| Compound | Space group | Functional | Result | expt. |
|---|---|---|---|---|
| AsLiS4Zn | I-4, No. 82 | r2SCAN shifted to the HSE06 gap | static refractive index n(0) 2.23; optical permittivity ε_opt 4.96; n(589 nm) 2.33; long-wavelength Δn 0.074; double refraction for 589 nm light 0.076; Abbe number (ν_d) 16 | - |
| AcFe3(BO3)4 | R32 | r2SCAN+U shifted to the HSE06 gap | static refractive index n(0) 1.93; optical permittivity ε_opt 3.72; n(589 nm) 1.98; long-wavelength Δn 0.083; double refraction for 589 nm light 0.093; Abbe number (ν_d) 22 | - |
| C4Co3O12Pb | R32, No. 155 | r2SCAN+U shifted to the HSE06 gap | static refractive index n(0) 1.84; optical permittivity ε_opt 3.39; n(589 nm) 1.87; long-wavelength Δn 0.204; double refraction for 589 nm light 0.218; Abbe number (ν_d) 38 | - |
| manganese(II) pyrovanadate | P2_1/c, No. 14 | r2SCAN+U shifted to the HSE06 gap | static refractive index n(0) 2.24; optical permittivity ε_opt 5.04; n(589 nm) 2.44; long-wavelength Δn 0.103; double refraction for 589 nm light 0.126; optical absorption edge at 1 μm⁻¹ (direct transitions only) 2.72 eV | - |
| C10H15NO3 | P21 | r2SCAN+rVV10 shifted to the HSE06 gap | static refractive index n(0) 1.64; optical permittivity ε_opt 2.69; n(589 nm) 1.66; long-wavelength Δn 0.076; double refraction for 589 nm light 0.082; Abbe number (ν_d) 61 | - |
| C14H18N4O4 | P2_1/c, No. 14 | r2SCAN+rVV10 shifted to the HSE06 gap | static refractive index n(0) 1.73; optical permittivity ε_opt 3.01; n(589 nm) 1.77; long-wavelength Δn 0.303; double refraction for 589 nm light 0.334; Abbe number (ν_d) 30 | - |
| Cl4O2Tl2U | C2/m, No. 12 | r2SCAN+rVV10 shifted to the HSE06 gap | static refractive index n(0) 1.97; optical permittivity ε_opt 3.90; n(589 nm) 2.03; long-wavelength Δn 0.041; double refraction for 589 nm light 0.064; Abbe number (ν_d) 24 | - |
| AsCl6PbRb | P312, No. 149 | r2SCAN+rVV10 shifted to the HSE06 gap | static refractive index n(0) 1.93; optical permittivity ε_opt 3.73; n(589 nm) 2.00; long-wavelength Δn 0.041; double refraction for 589 nm light 0.047; Abbe number (ν_d) 17 | - |
| α-iron tetraphosphide | P2_1/c, No. 14 | r2SCAN shifted to the HSE06 gap | static refractive index n(0) 3.68; optical permittivity ε_opt 13.5; n(589 nm) 4.19; long-wavelength Δn 0.065; double refraction for 589 nm light 0.073; optical absorption edge at 1 μm⁻¹ (direct transitions only) 2.31 eV | - |
| Cu4TiSe4 | I-42m | r2SCAN shifted to the HSE06 gap | static refractive index n(0) 3.00; optical permittivity ε_opt 8.99; n(589 nm) 3.63; long-wavelength Δn 0.028; double refraction for 589 nm light 0.094; optical absorption edge at 1 μm⁻¹ (direct transitions only) 2.46 eV | - |
| C15H14FeO4 | Cc, No. 9 | r2SCAN+rVV10 shifted to the HSE06 gap | static refractive index n(0) 1.75; optical permittivity ε_opt 3.05; n(589 nm) 1.78; long-wavelength Δn 0.042; double refraction for 589 nm light 0.061; Abbe number (ν_d) 34 | - |
| P2S6Sn | R3, No. 146 | r2SCAN+rVV10 shifted to the HSE06 gap | static refractive index n(0) 2.55; optical permittivity ε_opt 6.52; n(589 nm) 2.77; long-wavelength Δn 0.283; double refraction for 589 nm light 0.364; optical absorption edge at 1 μm⁻¹ (direct transitions only) 2.41 eV | electronic permittivity 4.551 (single crystal, along c, constant term A) |
| NaHg2F5 | Cmcm | r2SCAN shifted to the HSE06 gap | static refractive index n(0) 1.56; optical permittivity ε_opt 2.43; n(589 nm) 1.59; long-wavelength Δn 0.017; double refraction for 589 nm light 0.017; Abbe number (ν_d) 29 | - |
| rubidium tribromoplumbate | Pnma, No. 62 | r2SCAN+rVV10 shifted to the HSE06 gap | static refractive index n(0) 2.01; optical permittivity ε_opt 4.04; n(589 nm) 2.09; long-wavelength Δn 0.068; double refraction for 589 nm light 0.079; Abbe number (ν_d) 18 | - |
| CsMnSbS3 | Cmcm | r2SCAN+rVV10 shifted to the HSE06 gap | static refractive index n(0) 3.13; optical permittivity ε_opt 9.78; n(589 nm) 2.62; long-wavelength Δn 1.453; double refraction for 589 nm light 1.317; optical absorption edge at 1 μm⁻¹ (direct transitions only) 0.99 eV | - |
| Bi6O12Tc | P-1, No. 2 | r2SCAN shifted to the HSE06 gap | static refractive index n(0) 2.59; optical permittivity ε_opt 6.69; n(589 nm) 2.86; long-wavelength Δn 0.200; double refraction for 589 nm light 0.409; optical absorption edge at 1 μm⁻¹ (direct transitions only) 1.79 eV | - |